Calculated properties

ordered PbGe0.5Si3.5 (Imm2)
functional: DFT-PBEsol
remark: without LO-TO splitting
highest Γ-point phonon frequency: 455 cm^-1

ordered In0.5Ga0.5P0.5Sb0.5 (P3m1), +2.25% [0001]/[1-100] shear strain
functional: DFT-PBEsol
remark: without LO-TO splitting
highest Γ-point phonon frequency: 327 cm^-1

CuSiO3 (Pmma)
functional: rVV10
remark: not the ground state; without LO-TO splitting
highest Γ-point phonon frequency: 1020 cm^-1

Al3As2Sb (P3m1)
functional: DFT-PBEsol
remark: without LO-TO splitting
highest Γ-point phonon frequency: 368 cm^-1

SrMn2Bi2 (P-3m1)
functional: SevenNet-0 (machine-learned potential)
remark: not the ground state; without LO-TO splitting
highest Γ-point phonon frequency: 145 cm^-1

Al2Mg2S3Te2 (P-3m1)
functional: rVV10
remark: without LO-TO splitting
highest Γ-point phonon frequency: 538 cm^-1

Ga2AlB3N2P4 (Cm), +1.5% biaxial strain in the (001) plane
functional: DFT-PBEsol
remark: without LO-TO splitting
highest Γ-point phonon frequency: 901 cm^-1

ordered W0.75Mo0.25Se0.5Te1.5 (P3m1), [1-100] axis strained uniaxially by +2.4%
functional: rVV10
remark: without LO-TO splitting
highest Γ-point phonon frequency: 274 cm^-1

Te2Se (R3m), -2.4% biaxial strain in the (0001) plane
functional: r²SCAN+D3(BJ)
remark: without LO-TO splitting
highest Γ-point phonon frequency: 216 cm^-1

Li2KAs (R3m)
functional: PET-OMat-S+D3(BJ) (machine-learned potential)
remark: without LO-TO splitting
highest Γ-point phonon frequency: 454 cm^-1

CrB-type CaSi (Cmcm), -3% uniaxial deformation along [100], cell otherwise fixed
functional: DFT-PBEsol
remark: without LO-TO splitting
highest Γ-point phonon frequency: 389 cm^-1
measured: CaSi (Cmcm): highest zone-centre phonon 355.9 cm⁻¹ (film, micro-Raman at room temperature)

YCa2S3 (P-3m1), [0001] axis strained uniaxially by -1.5%
functional: DFT-PBEsol
remark: without LO-TO splitting
highest Γ-point phonon frequency: 309 cm^-1